At the HSE06 level, trigonal sodium hexahydroxyplatinate(IV) (Na2Pt(OH)6) (P-3, No. 147) shows a calculated layer band gap of 5.02 eV.

At the r2SCAN with HSE06 band edges level, a vanadium interstitial in orthorhombic bismuth orthovanadate (remark: further charges may be stable) shows a zero phonon line (hole capture at charge +3) of 2.05 eV, a relaxation energy (hole capture at charge +3) of 0.85 eV, a mean phonon energy (hole capture at charge +3) of 68 meV, a lower bound on the Huang Rhys factor (hole capture at charge +3) of 12.5, a classical barrier to nonradiative capture (hole capture at charge +3) of 0.42 eV and an emission peak if radiative (hole capture at charge +3) of 1.20 eV.

According to r2SCAN, the (110) surface of YBO3 (Cmcm) (ending in O over B and Y2BO5, from the bulk band edges) has an electron affinity of 0.56 eV.

At the r2SCAN level, 1:2 ordered perovskite barium magnesium niobium oxide (10-10) (a half layer of BaMgO termination above 2 O, from the bulk band edges) shows an ionization potential of 4.89 eV.

According to HSE06, Mg replacing Cu adjacent to Na replacing Cu in cuprite dicopper oxide (remark: the host may rearrange around Mg_Cu–Na_Cu(-1); shallow levels aren't counted) has a lowest stable charge of -1 e.

When Gd2Mo3O12 (C2/c) is measured, the volume is 13.74 Å³/atom (300 K, diffraction). According to r2SCAN, α-gadolinium molybdate has a volume of 13.8 Å³ per atom.

According to r2SCAN+rVV10, tetragonal barium gold selenide BaAu2Se2 (001) (I41/amd, No. 141) (a half layer of Au termination above Se) has a surface energy of 0.47 J/m².

According to HSE06, hexagonal strontium zinc fluoride Sr4Zn3F14 (10-10) (P-62m, No. 189) (F termination above Sr2ZnF4, from the bulk band edges) has an ionization potential of 8.84 eV.

According to HSE06, the (310) surface of MgCd2Se2S (Cmc21) (ending in CdSe over MgCdSeS, from the bulk band edges) has an ionization potential of 6.68 eV.

According to r2SCAN+U+rVV10, a (010)-oriented surface of monoclinic manganese disulfate (Mn(SO4)2) (C2/m, No. 12) (2 O termination above MnS2O4, from the bulk band edges) has an electron affinity of 6.89 eV.

At the r2SCAN level, D023 hafnium trialuminide (101) (I4/mmm, No. 139) (a half layer of Al termination above Al and Hf) shows a work function of 4.23 eV.

At the HSE06 level, an In antisite on the Ag site in tetragonal AgIn3P2Te2 (P-4m2, No. 115) (remark: further charges may be stable) shows a transition level above valence band (+2/+1) of 0.69 eV, a transition level below conduction band (+2/+1) of 0.04 eV, a transition level above valence band (+1/0) of 0.72 eV and a transition level below conduction band (+1/0) of 0.00 eV.

At the r2SCAN with HSE06 band edges level, Mg replacing Cu in orthorhombic copper indium hafnium sulfide CuInHfS4 (Imma, No. 74) (growth conditions most conducive to defect formation) (remark: further charges may be stable) shows a formation energy with Fermi level in mid gap of -0.36 eV.

According to HSE06, tetragonal thallium bismuth chloride Tl3BiCl6 (001) (P42/m, No. 84) (2 Cl termination above Tl3BiCl2, from the bulk band edges) has an electron affinity of 3.78 eV.

At the r2SCAN level, triclinic cesium potassium molybdenum oxide CsKMo3O10 (001) (P-1, No. 2) (O termination above Cs) shows a surface energy of 0.16 J/m².

At the r2SCAN+rVV10 level, a neutral S monovacancy in triclinic AuPS4 (P-1, No. 2) (2i site at (0.33, 0.97, 0.83), S-rich conditions) shows a unrelaxed formation energy of 2.03 eV and a change of net moment of 0.0 μB.

According to r2SCAN+rVV10, K2MoOCl5 (Pnma) has an energy above hull of 0.0 meV/atom, a cohesive energy of 3.80 eV/atom and a density of 2.80 g/cm³.

According to r2SCAN, a (110)-oriented surface of orthorhombic beryllium polyphosphate (BeP2O6) (C2221, No. 20) (O termination above O, P, O and BePO, from the bulk band edges) has an electron affinity of 4.07 eV.

According to HSE06, Zn replacing Ga adjacent to a Ga monovacancy in gallium(III) nitride (GaN) (remark: Zn_Ga–v_Ga(+1) can rearrange into a lower defect; the host may rearrange around Zn_Ga–v_Ga(+1); Zn_Ga–v_Ga can rearrange into a lower defect) has a binding energy (positive if they attract) (Zn_Ga(0) + v_Ga(+1) → Zn_Ga–v_Ga(+1)) of 1.60 eV.

At the r2SCAN+U level, a neutral F monovacancy in monoclinic calcium titanium fluoride CaTiF5 (C2/c, No. 15) (8f (0.23, 0.02, 0.62), under fluorine-rich growth conditions) shows a change of net moment of 1 μB.

At the r2SCAN with HSE06 band edges level, a Ca monovacancy in orthorhombic calcium hafnium oxide Ca2HfO4 (Pbam, No. 55) shows a transition level above valence band (+2/+1) of 0.57 eV, a transition level below conduction band (+2/+1) of 4.89 eV, a transition level above valence band (-1/-2) of 1.25 eV and a transition level below conduction band (-1/-2) of 4.22 eV.

At the r2SCAN level, a (01-12)-oriented surface of rhombohedral tricalcium diborate (Ca3(BO3)2) (R-3c, No. 167) (O termination above Ca) shows an outer atoms move out from slab middle (O) of -0.06 Å.

According to r2SCAN with HSE06 band edges, Ge on Zr's site in CaZrGeO5 (P-1) (site 1a at 0 0 0) (remark: further charges may be stable) has a unpaired electrons (charge +1) of 1 and a unpaired electrons (charge 0) of 0.00.

According to r2SCAN, rhombohedral calcium yttrium scandium sulfide Ca3Y3ScS8 (10-11) (R-3m, No. 166) (a half layer of CaY2 termination above 4 S) has a mean surface energy of 1.21 J/m² and a mean tensile surface stress averaged over directions of -0.1 N/m.

According to r2SCAN, tetragonal lanthanum magnesium germanide LaMgGe (001) (P4/nmm, No. 129) (La termination above Ge) has a tensile surface stress averaged over directions of 1.8 N/m.

At the HSE06 level, Bi on Si's site next to Pt on Si's site in diamond cubic Si (Fd-3m) (remark: at or just beyond a band edge in HSE06) shows a transition level above valence band (+2/+1) of -0.01 eV and a transition level below conduction band (+2/+1) of 1.16 eV.

At the r2SCAN level, triclinic RbY(SeO3)Cl2 (011) (P-1, No. 2) (Cl termination above O, from the bulk band edges) shows an electron affinity of 2.73 eV.

According to r2SCAN with HSE06 band edges, Se on As's site in CaGa2As2 (R-3m) (in the growth that favours it most) has a formation energy with Fermi level at valence band top (charge +1) of 1.75 eV, a formation energy with Fermi level at valence band top (charge 0) of 2.13 eV and a formation energy with Fermi level at valence band top (charge -1) of 2.62 eV.

According to r2SCAN+rVV10 with HSE06 band edges, Se on Hg's site in HgZnSe2 (I-42d) (remark: further charges may be stable) has a transition level above valence band (+2/+1) of 0.02 eV, a transition level below conduction band (+2/+1) of 0.98 eV, a transition level above valence band (+1/0) of 0.29 eV and a transition level below conduction band (+1/0) of 0.71 eV.

According to r2SCAN+rVV10, monoclinic diindium pentatelluride (In2Te5) (C2/m, No. 12) has a layer electron affinity of 3.87 eV, a layer thickness between outermost nuclei of 4.13 Å, a layer spacing in the crystal of 6.74 Å and a shortest contact between layers of 4.00 Å.

According to r2SCAN, a (103)-oriented surface of tetragonal MgAl2 intermetallic (I41/amd, No. 141) (MgAl2 termination above MgAl2, pattern: 2 of 2 that end so) has an outer atoms move out from slab middle (Mg) of -0.05 Å and an outer atoms move out from slab middle (Al) of -0.20 Å.

At the HSE06 level, C on O's site next to F on O's site in monoclinic ZrO2 (P21/c) (remark: C_O–F_O(+7) may not be converged; C_O(+6) may not be converged) shows a binding energy (positive if they attract) (Fermi level at the host's own trapped hole's level) of -0.63 eV.